With evGW@r²SCAN, we obtain for a neutral missing O atom in KCdCO3F (P-6c2) (42-atom host supercell) a theoretical widest gap in the density of states around EF of 5.731 eV and a theoretical energy gap between occupied and unoccupied states of 5.731 eV. Experimentally, undoped KCdCO3F (P-6m2) has an optical gap of 5.46 eV (powder, UV-vis diffuse reflectance).
With HSE06, we obtain for Na substituting for Ga in wolframite-type GaTaO4 (P2/c) (1 in 4) a theoretical widest gap in the density of states around EF of 3.531 eV, a theoretical energy gap between occupied and unoccupied states of 0.217 eV, a net magnetic moment of the simulation cell (spin only) of 2 μ_B and a largest atomic spin magnetic moment of 0.457 μ_B. In experiments on undoped GaTaO4 (P2/c), the band gap is 4.61 eV (powder, diffuse reflectance).
With HSE06, we obtain for a neutral missing N atom (site 4 of 4) in GaAl3N4 (gallium aluminum nitride) (Cc) (32-atom host supercell) a theoretical widest gap in the density of states around EF of 2.491 eV and a theoretical energy gap between occupied and unoccupied states of 0.000 eV. When Al0.75Ga0.25N (alloy, wurtzite, P63mc) is measured, the band gap is 5.25 eV (film, 300 K, deep-UV photoluminescence).
With TASK, we obtain for Al-site B in chalcopyrite CuAlSe2 (I-42d) (substituted fraction x = 1/8) a theoretical widest gap in the density of states around EF of 2.192 eV and a theoretical energy gap between occupied and unoccupied states of 2.192 eV. In experiments on undoped CuAlSe2 (I-42d), the band gap is 2.67 eV (295 K).
With HSE06, we obtain for Ga3Al20InSb24 (gallium aluminum indium antimonide) (P31m) a theoretical widest gap in the density of states around EF of 1.152 eV and a theoretical energy gap between occupied and unoccupied states of 1.152 eV.
With PBE0, we obtain for neutral antisite Sn on the Si sublattice (site 5 of 7) in SnGe4Si7 (P3m1) (36-atom host supercell) (remark: doubtful) a theoretical widest gap in the density of states around EF of 1.069 eV and a theoretical energy gap between occupied and unoccupied states of 1.069 eV.
Calculations on BaScCuSe3 (barium scandium copper selenide) (P2_1/m) with HISS yield a theoretical widest gap in the density of states around EF of 1.632 eV and a theoretical energy gap between occupied and unoccupied states of 1.632 eV.
With HSE06, we obtain for stannite Cu2HgSnSe4 a theoretical widest gap in the density of states around EF of 0.303 eV and a theoretical energy gap between occupied and unoccupied states of 0.303 eV. In the lab, it shows a band gap of 0.17 eV (stannite, 300 K, direct).
Calculations on a neutral Ag-on-Al antisite in AgAuAl2O4 (P-6m2) (32-atom cell) with HSE06 (remark: doubtful: the moment doesn't fit the electron count, so bands are partly filled on this k-mesh) yield a theoretical widest gap in the density of states around EF of 0.214 eV, a theoretical energy gap between occupied and unoccupied states of 0.000 eV, a net magnetic moment of the simulation cell (spin only) of 0.500 μ_B and a largest atomic spin magnetic moment of 0.414 μ_B.
Calculations on YTiSi2O7 (C2) with r²SCAN0 yield a theoretical widest gap in the density of states around EF of 4.574 eV, a theoretical energy gap between occupied and unoccupied states of 4.574 eV and a largest atomic spin magnetic moment of 0.794 μ_B.
Calculations on SrYAuSe3 (strontium yttrium gold selenide) (Cmcm) with PBEsol yield a theoretical widest gap in the density of states around EF of 1.042 eV and a theoretical energy gap between occupied and unoccupied states of 1.042 eV.
With rev-vdW-DF2, we obtain for O-site S in Sr3SiO (Pnma) (substituted fraction x = 1/8) a theoretical widest gap in the density of states around EF of 0.469 eV and a theoretical energy gap between occupied and unoccupied states of 0.469 eV. As measured, undoped Sr3SiO (Pnma) has a band gap of 0.84 eV (powder, diffuse reflectance).